Computed values

When CoLaO3 (Pm-3m) at ambient pressure is measured, the volume is 11.15 Å³/atom (diffraction). cubic CoLaO3 (space group Pm-3m) (at 2.5 GPa) was studied in DFT-r2SCAN, where its volume equals 11.0 Å³ per atom.
Sn3C5 (space group P-43m) was studied in PET-OMat-S (machine-learned potential), where its volume equals 13.1 Å³ per atom.